We ran GFN1-xTB (tight binding) on ordered W$_{0.25}$Mo$_{0.75}$S$_2$ (Pmm2, #25) (-1% biaxial strain in the (010) plane) (remark: doubtful: it relaxed to a cell whose proportions differ from the given one's by over 8%) and found that its computed band gap is 1.2 eV.
We ran DFT-LDA on Li$_2$PtPdZn$_4$ (R$\bar{3}$m, #166) (-3% uniaxial strain along [11-20], other dimensions held) and found that its computed band gap is 0.0 eV.
When a free-standing 2D crystal of CdSe is calculated with HSE06@PBE, the computed band gap is 1.0 eV.
We ran HSE06@PBE on a sheet of PbO and found that its computed band gap is 3.7 eV.
When ordered SnS$_{0.5}$Se$_{1.5}$ (P$\bar{3}$m1, #164) (+1% biaxial strain in the (0001) plane) is calculated with DFT-LDA, the computed band gap is 0.6 eV.
We ran PBE+D3(BJ) on MgCdSn$_2$O$_6$ (R3, #146) (+1.8% shear strain between [11-20] and [0001]) and found that its computed band gap is 1.4 eV.
When TiSiO$_4$ (Cmmm, #65) (-2.25% biaxial strain in the (010) plane) is calculated with GW (G0W0@PBE), the computed band gap is 2.8 eV.
We ran DFT-LDA on Ag$_{12}$Sn$_3$Sb (Pmm2, #25) (-4.5% uniaxial strain along [100]) and found that its computed band gap is 0.0 eV.
In experiments on unstrained ZrO2 (phase not stated), the band gap is 5.8 eV. We ran r²SCAN0 on ferroelectric orthorhombic ZrO$_2$ (-1.6% uniaxial strain along [001]) and found that its computed band gap is 6.6 eV.
We ran rev-vdW-DF2 on SnPt$_2$S$_3$Se$_3$ (P3m1, #156) (+1.5% uniaxial strain along [11-20], other dimensions held) (remark: doubtful: the gap is so narrow that the bands may be crossed or inverted) and found that its computed band gap is 0.1 eV.
We ran hybrid DFT (HSE06) on HfNbVTiO$_8$ (Pmmm, #47) and found that its computed band gap is 0.0 eV.
Experimentally, TlI (Cmcm) has a band gap of 2.8 eV. When TlI (Cmcm) is calculated with GW (G0W0@PBE), the computed band gap is 3.0 eV.
When Mg3ZnO4 (P4/mmm) is calculated with HSE06@PBE, the computed band gap is 4.8 eV.
Experiment gives Al0.5In0.5P (zincblende random alloy, F-43m) a smallest direct gap of 2.6 eV (film, low-temperature optical absorption). We ran DFT-LDA on ordered Al$_{0.5}$In$_{0.5}$P (P4/mmm, #123) and found that its computed band gap is 0.0 eV.
When YSc$_2$InN$_4$ (P2/m, #10) (+2.4% biaxial strain in the (001) plane) is calculated with hybrid DFT (HSE06), the computed band gap is 1.8 eV.
We ran DFT (PBE) on Hf2WSiO8 (I-4m2) and found that its computed band gap is 0.0 eV.